Simulation summary

[GGA-PBEsol] Pb3ZrTi2O9 in Pm: ΔE_f = -2.45 eV per atom
[SCAN] Cs2TlBiCl6 in Fm-3m (remark: doubtful: it includes the strain energy of another functional's geometry): ΔE_f = -1.62 eV per atom
[GGA-PBE] MgZn3O4 in Cc: ΔE_f = -1.75 eV per atom
[r²SCAN] CdHgZnSe3 in Imm2: ΔE_f = -0.59 eV per atom
[GGA-PBEsol] Fe2Pt3Ni3 in P-4m2 (remark: doubtful: it includes the strain energy of another functional's geometry): ΔE_f = -0.15 eV per atom
[GGA-PBE] Pb2SnZr3O9 in P4/mmm (remark: doubtful: it includes the strain energy of another functional's geometry): ΔE_f = -2.53 eV per atom
[GGA-PBE] rutile HfO2 in P4_2/mnm: ΔE_f = -3.60 eV per atom [measured: HfO2 (phase not stated): formation enthalpy = -271.5 kcal/mol (298 K)]
[GGA-PBE] La2Mn3FeSi4 in P-4m2: ΔE_f = -0.55 eV per atom
[MACE-MPA-0 (machine-learned potential)] D022 VAl3 in I4/mmm: ΔE_f = -0.27 eV per atom [measured: formation enthalpy = -111 kJ/mol (at 298 K, by calorimetry)]
[PET-OMat-S (machine-learned potential)] Ir2PtNi in Pmmm: ΔE_f = 0.07 eV per atom
[GGA-PBE] Sr2ZrSnS6 in P-3m1: ΔE_f = -1.31 eV per atom
[optB88-vdW] VWS4 in Cm: ΔE_f = -1.11 eV per atom
[GGA-PBEsol] CsCl-type LaZn in Pm-3m: ΔE_f = -0.28 eV per atom [measured: formation enthalpy = -59.99 kJ/mol (powder, 298 K, solution calorimetry in liquid tin)]
[MACE-MPA-0 (machine-learned potential)] ordered In0.5Ga0.5As0.5Sb0.5 in R3m: ΔE_f = -0.14 eV per atom
[GGA-PBE] vacancy-ordered double perovskite K2SeBr6: ΔE_f = -1.00 eV per atom
[AM05] CaGe6N8 in Imm2 (remark: doubtful: it includes the strain energy of another functional's geometry): ΔE_f = -0.21 eV per atom